Computed values

MACE-MPA-0 (machine-learned potential) predicts that MgZn4S4Se (R3m) has a volume per atom of 21.5 Å3/atom.
revPBE+D3(BJ) gives CdCl2 (R-3m) (+2% equibiaxial strain in (0001)) a volume per atom of 25.0 Å3/atom. Experimentally, unstrained CdCl2 (R-3m) has a volume of 24.94 Å³/atom (diffraction).
DFT-PBEsol predicts that rhombohedral YOF (R-3m) has a volume per atom of 12.9 Å3/atom. When it is measured, the volume is 13.10 Å³/atom (diffraction).
DFT-PBEsol gives InGa2AlP4 (R3m) a volume per atom of 21.5 Å3/atom.
DFT-PBE predicts that ZrTi3N4 (C2/m) (+1% biaxial strain in the (010) plane) has a volume per atom of 10.4 Å3/atom.
PET-OMat-S+D3(BJ) (machine-learned potential) predicts that Al2PCl2Br (P2/m) has a volume per atom of 26.2 Å3/atom.
DFT-PBE gives MnFeNi (P3m1) (uniaxially strained by -2.25% along [0001]) a volume per atom of 10.5 Å3/atom.
MACE-MPA-0 (machine-learned potential) predicts that Sn2SrCaHf4O12 (I4/mmm) has a volume per atom of 14.3 Å3/atom.
PET-OMAD-S (machine-learned potential) predicts that beta-Sn (I41/amd) has a volume per atom of 26.8 Å3/atom. Experimentally, it has a volume of 27.06 Å³/atom (298 K, diffraction).
PET-OMAD-S (machine-learned potential) predicts that NbMoN2 (P-3m1) (uniaxially strained by -1% along [0001]) has a volume per atom of 10.2 Å3/atom.
PET-OMat-S (machine-learned potential) gives SnGePb6 (P-42m) a volume per atom of 39.9 Å3/atom.
DFT-PBEsol gives SnGe6Si (Cm) (+1.5% equibiaxial strain in (001)) a volume per atom of 24.4 Å3/atom.